First-principles data

We ran LDA on LiTaO3 (Cmcm) and found that its formation energy from the elements is -2.8 eV per atom. When LiTaO3 (rhombohedral, R3c) is measured, the formation enthalpy is -2.935 eV/atom (powder, 298 K, oxide melt solution calorimetry with thermochemical cycle).
When Bi2O8SbV (I-4) is calculated with GGA-PBE (remark: doubtful), the electron band mass is 1.16 m_0.